- WMo, (001) film, about 10 Å thick ({211} on the underlying cubic axes): r2SCAN WF 4.2 eV
- wurtzite InSb (P63mc), (11-20) surface, 4.7 Å film: HSEsol ionization potential 5.5 eV [experiment: InSb (F-43m): ionisation energy = 4.77 eV (photothreshold)]
- Hf2ZrC2N (C2/m): vdW-DF-C09 (remark: doubtful: it includes the strain energy of another functional's geometry) enthalpy of formation -1.5 eV atom⁻¹
- PtNi3 (R-3m), Pd substituting for Ni (site 1 of 3), 4.17% Pd: PBEsol density of states within about 0.4 eV of the Fermi energy 1.448 states/eV per atom, spin polarization ratio near the Fermi energy -64.14 %, total spin moment per cell 18.25 μB, max. atomic spin moment ms 0.776 μB
- ordered Hf0.5Zr0.25Ti0.25O2 (I-42m), neutral Ti on the Hf site, 24-atom supercell, elemental reference states: PBEsol (remark: doubtful) E_form 1.6 eV
- PdNiGe (palladium nickel germanide) (Pmn2_1), neutral Ge on the Pd site (site 1 of 2), 24-atom supercell: LDA density of states within about 0.4 eV of the Fermi energy 0.437 states/eV per atom
- Ti3MoN2 (titanium molybdenum nitride) (Imm2), (010) face, 6.2 Å thick: PBEsol WF 3.6 eV
- WN (tungsten nitride) (P3m1), neutral W vacancy, 36-atom supercell: r²SCAN+D3(BJ) density of states within about 0.4 eV of the Fermi energy 0.536 states/eV per atom
- ZrTi3O8 (Cmmm), neutral Ti vacancy (site 2 of 2), 24-atom cell: PBEsol mean outward relaxation of the nearest neighbours around the defect 0.201 angstrom, displacement d_max of the most displaced host atom 0.333 angstrom
- GeSiCSn (11-20) (R3m), 3.7 Å thick: PBE ionization potential 4.8 eV
- HfSSe (P3m1): PET-OMAD-S+D3(BJ) (machine-learned potential) enthalpy of formation -1.5 eV atom⁻¹
- TaSnSe2S2 (Pm), two-dimensional crystal, layer count 1: PBE+D3(BJ) (remark: doubtful) WF 5.3 eV
- Cd2PCl (11-20) (R3m), 8.6 Å thick: PBEsol computed Eg^dir 1.009 eV
- rhombohedral GaLaO3 (R-3c): PBE volume per atom 12 A^3/atom [experiment: volume = 11.91 Å³/atom (diffraction)]
- corundum-type In2S3, In-site Pb, substitution level 1/12: PBE (remark: doubtful) total spin moment per cell 0.249 μB, max. atomic spin moment ms 0.032 μB
- ordered Cd0.75Zn0.25Se (P3m1), Cd-site In (site 1 of 3), substitution level 1/12: PBE computed max. energy gap near EF 0.546 eV, computed energy separation between the highest filled and lowest empty states 0.000 eV
- TiSi (titanium silicide) (Cmmm), (010) face, 10.5 Å thick: PBE surface energy per unit area 1.2 J/m2
- CsCl-type RuTi (110), 4.4 Å thick: PBEsol (remark: doubtful: it includes the strain energy of another functional's geometry) surface energy per unit area 2.6 J/m2
- molybdomenite (PbSeO3), two-dimensional crystal, layer count 1: PBE+rVV10L electron effective mass m* 0.95 m_0
- Bi3Fe2NiS8 (bismuth iron nickel sulfide) (R3m): PW91 (remark: doubtful) total magnetic moment per atom 0.5 μB/atom
- rock-salt PbTe (001), 13.1 Å thick: RPBE (remark: doubtful: it includes the strain energy of another functional's geometry) surface energy per unit area 0.1 J/m2
- SrGeTeS6 (11-20) (P312), 6.3 Å thick: r2SCAN (remark: doubtful: the cells may differ in a second way, such as a distortion that only some of them made, so their differences needn't come from the stated change) E_vac − E_CBM 4.6 eV
- PdPtHgTe3 (C2/m): r2SCAN density of states within about 0.4 eV of the Fermi energy 0.253 states/eV per atom, enthalpy of mixing ΔH_mix from the P-3m1 end members Pt2HgTe3 and Pd2HgTe3 3.297 meV/atom
- MgCdHgZnTe4 (I-4), neutral Zn-on-Mg antisite, 32-atom cell, from the pure elements: LDA E_form 0.9 eV
- C3Si5 (11-20) (R3m), 7.9 Å thick: WC density of states within about 0.2 eV of the Fermi energy 0.293 states/eV per atom
- ordered W0.75Mo0.25STe (Pm), S-site P (site 2 of 4), substitution level 1/8: r2SCAN density of states within about 0.4 eV of the Fermi energy 0.235 states/eV per atom
- TaN (tantalum nitride) (P6_3/mmc): SevenNet-0 (machine-learned potential) volume per atom 11 A^3/atom [experiment: volume = 9.89 Å³/atom (diffraction)]
- CrFe2 intermetallic (P-3m1), (10-10) face, 13.7 Å thick: PBEsol total magnetic moment per atom 1.3 μB/atom
- Si2CGe (P-4m2), Ge-site P, substitution level 1/8: PBE (remark: doubtful: it includes the strain energy of another functional's geometry) ΔE_sub -0.5 eV
- alpha-Zr (0001) (P6_3/mmc), 10.2 Å thick: PET-OMAD-S (machine-learned potential) surface energy per unit area 1.6 J/m2 [experiment: Zr (α (hcp), P63/mmc): mean surface energy = 1.9 J/m²]
- BAs (P-6m2), sheet, 3 layers: HSE06@PBE E_vac − E_CBM 4.0 eV
- ordered PbS0.5Te0.5 (010) (C2/m), 11.0 Å thick: PBEsol computed electronic band gap 0.2 eV